Ga2AlBN4 (Cm) was studied in PBEsol, where its m_e* equals 0.32 m0. Within PBEsol, cubic SrRuO3 (under an applied pressure of 12 GPa) (remark: not the ground state) is found to have a magnetic moment per atom of 0.19 μ_B/atom. As measured, SrRuO3 (orthorhombic perovskite, Pnma) at ambient pressure has a saturation moment per atom of 0.28 μB. Within r2SCAN, tetragonal scheelite NaO4I is found to have a theoretical energy band gap of 2.72 eV. Within GW (G0W0 from PBE), MgBi2TiO6 (R-3) (+3% biaxial strain in the (0001) plane) is found to have a theoretical minimum direct energy gap of 3.859 eV. orthorhombic LaPdIn2 (Cmmm) was studied in MACE-MPA-0 (machine-learned potential) (remark: doubtful: it relaxed to a cell whose proportions differ from the given one's by over 8%), where its cell volume per atom equals 25.7 Å³/atom. When LaPdIn2 (Cmcm) is measured, the volume is 23.24 Å³/atom (diffraction). Within LDA, tetragonal CsYO2 (P4mm) is found to have a density ρ of 5.241 g/cm³, a mean nearest-neighbour (NN) spacing of 2.319 Å, a length of lattice vector a of 4.220 Å, a c of 4.516 Å and an average Y-site bond length (4 nearest neighbors) of 2.168 Å. Within PBE+D3(BJ), WMoSSe3 (P3m1) (+1.6% uniaxial strain along [11-20], other dimensions held) is found to have a theoretical energy band gap of 0.47 eV. Within PBE+D3(BJ), hexagonal AlB7P8 (P-6m2) (under an applied pressure of 2 GPa) is found to have a relative change in volume ΔV/V_0 of -5.286 %. Within PBE, hcp La (P63/mmc) is found to have a near-Fermi-level density of states (DOS, window half-width ≈ 0.2 eV) of 1.779 states/eV per atom. L10 MnGa (P4/mmm) was studied in r2SCAN, where its frequency of the lowest Γ-point optical mode (negative values denote imaginary frequencies) equals 182.8 cm-1. GeTiCSn (Pmm2) (-1% biaxial strain in the (001) plane) was studied in PET-OMAD-S (machine-learned potential), where its E_strain equals 0.630 meV per atom and its direction-averaged in-plane stress σ_ip (positive for tension) equals -0.535 GPa. Within PBE, orthorhombic Ag2Cu2Cl3Br (Pmm2) (remark: doubtful) is found to have a near-Fermi-level density of states (DOS, window half-width ≈ 0.2 eV) of 0.046 states/eV per atom.